DFT results

DFT-PBEsol gives RbAuS in Cmcm a theoretical energy band gap of 1.83 eV.

DFT-r2SCAN predicts that YLaAgCu in F-43m has a ρ of 6.793 g/cm3, a mean distance to the closest neighbouring atom of 3.165 Å, a unit-cell parameter a of 7.308 Å and a mean distance between the yttrium site and the 8 closest atoms of 3.165 Å.

HSEsol predicts that LuAsO4 in No. 141 (at p = 6 GPa) has a theoretical direct gap E_g,dir of 6.109 eV.

DFT-PBEsol gives Na2AgAuF8 in Fmmm a volume of 13.8 Å³ per atom.

v2-sregTM predicts that AuRh3 intermetallic in No. 187 has a theoretical energy band gap of 0.00 eV.

DFT-PBEsol predicts that CdBe7S5Se3 in No. 156 (+1.5% equibiaxial strain in (0001)) has a lowest zone-center optical phonon frequency (negative if imaginary) of 38.34 cm-1, an average high-frequency dielectric constant of 5.810, a static refractive index n(0) averaged over directions of 2.410 and an optical birefringence (extraordinary minus ordinary) of 0.040.

rVV10 gives the bismuth telluride BiTe2 in No. 2 a lowest zone-center optical phonon frequency (negative if imaginary) of 23.24 cm-1.

DFT-PBEsol predicts that OsPdP in F-43m has a volume of 14.3 Å³ per atom.

HSEsol predicts that Sn2TeSe6 in C2/m has a theoretical direct gap E_g,dir of 1.354 eV.

DFT-r2SCAN predicts that ZrMoN in P4/nmm has a unit-cell parameter a of 3.217 Å, a unit-cell edge length c of 7.804 Å, a ρ of 8.273 g/cm3, a mean distance to the closest neighbouring atom of 2.220 Å, a d_min(N–first shell) of 2.194 Å and a maximum distance from N to its first-shell neighbors of 2.281 Å.

DFT-HSE06 gives NiCu2Sn2 intermetallic in No. 187 a compression modulus of 109 GPa.

DFT-r2SCAN gives the sodium thorium arsenide Na2ThAs2 in No. 164 (-1.2% equibiaxial strain in (11-20)) a volume of 25.9 Å³ per atom.

r2SCAN+rVV10 gives YPdAl5 intermetallic in No. 123 (with the lattice vectors of YNiAl5) a density of states within about 0.2 eV of the Fermi energy of 0.267 states/eV per atom.

N12 gives Zn4SSeTe2 in No. 8 (uniaxial strain ∥ [010]: -1.5%) a strain energy E_s of 1.454 meV per atom and a uniaxial stress (+ tensile, − compressive) of -1.134 GPa.

When ZnCd2Se3 (alloy, P63mc) is measured, the band gap is 1.99 eV (295 K, photoluminescence). DFT-HSE06 predicts that the zinc cadmium selenide ZnCd2Se3 in No. 24 has a theoretical energy band gap of 0.97 eV.

DFT-PBEsol gives the manganese silicide MnSi2 in No. 181 (with the lattice vectors of VSi2) a lowest zone-center optical phonon frequency (negative if imaginary) of 135.3 cm-1.

DFT (LDA) gives PdCuIn2 intermetallic in No. 225 a density of states within about 0.2 eV of the Fermi energy of 0.230 states/eV per atom and an average Fermi velocity of 11.97 10⁵ m/s.

Experimentally, CdTe (F-43m) has a refractive index of 2.74 (at 1550 nm). Experimentally, CdTe (cubic, F-43m) has an electronic permittivity of 7.2. DFT-r2SCAN gives wurtzite CdTe (remark: doubtful) an average high-frequency dielectric constant of 7.309 and a static refractive index n(0) averaged over directions of 2.704.

DFT-r2SCAN predicts that In2AlAs2Sb in No. 156 (remark: without LO-TO splitting) has a highest optical phonon frequency at Γ of 318 cm-1.

HISS+SOC gives Pt4Si3Ge in Pm (-1% uniaxial strain along [001]) a density of states within about 0.2 eV of the Fermi energy of 0.198 states/eV per atom, a strain energy E_s of 0.927 meV per atom and a uniaxial stress (+ tensile, − compressive) of -2.051 GPa.

DFT-r2SCAN predicts that the gallium aluminum phosphide Ga2Al3P5 in No. 160 has a volume of 20.4 Å³ per atom.

DFT-HSE06 gives Ba4SbSe2Br in No. 139 a volume of 39.2 Å³ per atom.

WC gives the titanium nickel hydride Ti2NiH2 in No. 139 a density of states within about 0.2 eV of the Fermi energy of 0.924 states/eV per atom.

r2SCAN+SOC gives CaSr4 in R-3m a density of states within about 0.2 eV of the Fermi energy of 1.530 states/eV per atom.

optB86b-vdW predicts that the zirconium arsenide Zr2As in No. 129 has a volume of 19.7 Å³ per atom.

PBEsol on HSE06 bands + SOC gives the hafnium tin oxide HfSnO4 in No. 65 (+1% equibiaxial strain in (001)) a spherically averaged electron mobility μ_n (300 K) of 192.1 cm²/(V s), an average electron mobility in the strained plane at room temperature of 181.3 cm²/(V s) and an electron mobility μ_e normal to the strain plane at room temperature of 213.7 cm²/(V s).

DFT (LDA) gives α-CO in No. 198 a lowest zone-center optical phonon frequency (negative if imaginary) of 32.39 cm-1.

MACE-MPA-0 (machine-learned potential) gives MgPtAl5 intermetallic in No. 123 a lowest zone-center optical phonon frequency (negative if imaginary) of 124.7 cm-1.

DFT-HSE06 gives H2Ba2SOI2 in Cm a theoretical direct gap E_g,dir of 4.544 eV.

r2SCAN+rVV10+SOC gives C3IN in No. 11 (remark: doubtful: it relaxed to a cell whose proportions differ from the given one's by over 8%) a theoretical energy band gap of 3.13 eV.

r2SCAN+rVV10 predicts that CaInSCl in No. 160 (remark: without LO-TO splitting) has a highest optical phonon frequency at Γ of 269 cm-1.

DFT-r2SCAN gives ZrTiFeAl3 intermetallic in No. 160 (remark: doubtful) a ΔH_f of -0.44 eV atom⁻¹.